BaO$_6$SrTi$_2$ (space group Imm2); DFT (PBEsol) (remark: doubtful); m$_h$* (harmonic average over directions) 1.284 m_e
Al$_2$O$_6$ScY (space group P-3m1), biaxial ε$_∥$ = -2.4%, (10-10) plane; DFT (PBEsol); V/N 10.7 Å3/atom
CoBr2, sheet; hybrid DFT (HSE06); CBM depth below vacuum 3.82 eV
rhombohedral RbGeI3 (space group R3m); DFT (PBEsol); V/N 39.4 Å3/atom [measured: RbGeI3 (Pm-3m): volume = 43.07 Å³/atom (diffraction)]